Formula; Symmetry; Case; Theory; Remark; Result; experiment
chalcopyrite copper iron disulfide; -; at the r2SCAN geometry; G0W0 from r2SCAN; -; calculated E_g^dir 1.03 eV; CuFeS2 (I-42d): smallest direct gap 0.76 eV (film, spectroscopic ellipsometry)
Pb7O4(BO3)Br3; C2/c; -; PBE0; -; "unit-cell edge length a 16.705 Å; unit cell dimension b 8.932 Å; unit-cell parameter c 21.757 Å; ∠(a, c) 98.58 degrees"; -
orthorhombic BaMgF4 (barium magnesium tetrafluoride); Cmc21; -; r2SCAN0; -; "isotropic shear modulus 35.6 GPa; effective isotropic Young modulus Y 89.7 GPa; isotropic Poisson's ratio 0.261; elastic constant C11 147 GPa; elastic constant C12 35.3 GPa; elastic constant C13 69.5 GPa"; shear modulus 33.18 GPa (orthorhombic, 293 K, Hill average of single-crystal constants, ultrasonic pulse), Poisson's ratio 0.269 (orthorhombic, 293 K, Hill average of measured single-crystal constants, ultrasonic pulse)
Na5Al3F14; P4/mnc; -; revPBE; -; calculated band gap 6.54 eV; -
face-centered cubic elemental lead; -; -; revPBE; -; "longitudinal wave velocity v_l 2.19 km/s; transverse speed of sound 1.00 km/s; θ_D 104 K"; longitudinal speed of sound 2.047 km/s, transverse speed of sound 700 m/s, or 0.7 km/s (293 K), Debye temperature 102 K (fcc, 0 K, calorimetric)
trigonal Ba3NiTa2O9 (barium nickel tantalate); P-3m1; -; HSE06 hybrid DFT; -; calculated band gap 5.00 eV; -
rock-salt LiCl; Fm-3m; -; PET-OMAD, harmonic, on a structure that the potential relaxed and DFT didn't; without LO-TO splitting; highest optical phonon frequency at Γ 199 cm⁻¹; LiCl (Fm-3m): highest zone-centre phonon 201 cm⁻¹ (film, far-infrared transmission)
delafossite silver gallate; R-3m; -; r2SCAN+rVV10; -; compression modulus 166 GPa; bulk modulus 172 GPa (delafossite, powder, high-pressure X-ray diffraction)